Computed values

LAK gives the magnesium palladium selenide MgPd5Se (P4/mmm) a formation energy from the elements of -0.4 eV atom⁻¹.

mBEEF gives the molybdenum titanium telluride Mo2TiTe6 (R-3) (remark: doubtful: it includes the strain energy of another functional's geometry) a formation energy from the elements of -0.3 eV atom⁻¹.

PET-OMAD-S+D3(BJ) (machine-learned potential) gives Ga2Te2Se (Cm) a formation energy from the elements of -0.2 eV atom⁻¹.

PET-OMAD-S+D3(BJ) (machine-learned potential) predicts that Sc2In2GaN5 (R3m) (remark: without LO-TO splitting) has a highest phonon wavenumber at q = 0 (without LO–TO splitting) of 639 cm⁻¹.

HSE06 gives Ga2Al2AsP2Sb (Cmm2) an average distance d_avg from P to the 4 nearest atoms of 2.411 angstrom.

LDA predicts that the Mn-Fe-Co compound MnFe2Co3 (P4/mmm) (ε_biax = +1.2% in the (110) plane) has a magnetic moment of 2.3 Bohr magnetons per atom.

LDA (VWN) predicts that the Au-Cu-In compound Au4CuIn (P3m1) has a density of states within about 0.2 eV of the Fermi energy of 0.277 states/eV per atom.

r2SCAN gives BaSrPb4Te6 (C2/m) (-1.2% uniaxial strain along [010]) an a of 8.187 angstrom, a unit cell dimension b of 13.98 angstrom, a c of 8.170 angstrom, a crystallographic density Dx of 6.834 g/cc, a ⟨dNN⟩ of 3.247 angstrom and a distance from lead to the closest atom in its first coordination shell of 3.205 angstrom.

rVV10 predicts that LuScCCl2 (P2/m) (remark: doubtful: it relaxed to a cell whose proportions differ from the given one's by over 8%) has a compression modulus of 48 GPa.

PET-MAD-S 1.6 (machine-learned potential) gives Zn5STe4 (R3m) a VRH shear modulus G of 25.68 GPa, a VRH-averaged elastic modulus E of 65.90 GPa, a second-order elastic constant C11 of 88.48 GPa, a second-order elastic constant C12 of 32.80 GPa, a second-order elastic constant C13 of 28.49 GPa and a second-order elastic constant C33 of 99.43 GPa.

LDA gives GeSe2 (I4_1/amd) a density of states within about 0.2 eV of the Fermi energy of 0.314 states/eV per atom.

HSE06 gives the Ti-In-Sn compound Ti6InSn (P-6m2) a formation energy from the elements of -0.2 eV atom⁻¹.

PBEsol predicts that Ca2La2IrRu3Sn4 (Fmm2) has a density of states within about 0.4 eV of the Fermi energy of 0.615 states/eV per atom, a VRH shear modulus G of 33.32 GPa, a VRH-averaged elastic modulus E of 86.77 GPa, a frequency of the highest optical mode at Γ in the computed cell of 221.2 cm⁻¹, a CaLaRu2Sn2–CaLaIr2Sn2 mixing energy (P4mm endmembers as reference) of -3.032 meV per atom and a Poisson's ratio (Voigt–Reuss–Hill average) of 0.302.

r2SCAN predicts that CsKScBiSe4 (P2/m) has an electron effective mass m* of 0.41 m₀.

r2SCAN gives the strontium calcium telluride Sr2CaTe3 (P-3m1) (remark: without LO-TO splitting) a highest phonon wavenumber at q = 0 (without LO–TO splitting) of 199 cm⁻¹.

rev-vdW-DF2+U gives spinel MgV2O4 (Fd-3m) (-0.8% uniaxial strain along [001]) (remark: not the ground state) a density of states within about 0.4 eV of the Fermi energy of 0.457 states/eV per atom, a spin polarization ratio near the Fermi energy of 100 % and a maximum local spin moment of 1.894 Bohr magnetons. In experiments on MgV2O4 (Fd-3m), the ordered moment is 0.47 μB (for V, the component along c, at a low temperature, by neutron diffraction, on a single crystal).

WC gives IrAu3 (I4/mmm) (on the lattice of IrPt3) a density of states within about 0.2 eV of the Fermi energy of 0.987 states/eV per atom and an average Fermi velocity of 3.163 10⁵ m/s.

r2SCAN gives Cd4BeS4Se (R3m) a frequency of the lowest Γ-point optical mode (negative values denote imaginary frequencies) of 25.06 cm⁻¹.

SevenNet-l3i5 (machine-learned potential) gives NiPtH6 (R-3) a compression modulus of 55 GPa.

optB88-vdW predicts that LiZn2InO4 (I-42m) has a formation energy from the elements of -1.8 eV atom⁻¹.

PET-OMat-S (machine-learned potential) gives the lead tin selenide PbSn5Se6 (C2/m) a frequency of the lowest Γ-point optical mode (negative values denote imaginary frequencies) of -37.09 cm⁻¹.

HSE06 predicts that RbIO3 (Pmn2_1) (lattice parameters set to CsIO3 values) has a calculated energy gap of 4.5 eV. In the lab, unstrained RbIO3 (R3m) shows a band gap of 4.0 eV (powder).

SOGGA predicts that Pt (Fm-3m) (+0.5% biaxial strain in the (110) plane) has a density of states within about 0.2 eV of the Fermi energy of 1.743 states/eV per atom, an average Fermi velocity of 4.426 10⁵ m/s, a ħω_p (directional average) of 8.950 eV, a product of resistivity and electron mean free path, averaged over directions of 3.413 10⁻¹⁶ Ω m², a strain energy of 0.870 meV per atom and a mean in-plane stress (negative in compression) of 1.873 GPa. When unstrained Pt (Fm-3m) is measured, the plasma energy is 5.1 eV.

HSE06 gives MoGaO4 (Cmmm) a compression modulus of 247 GPa.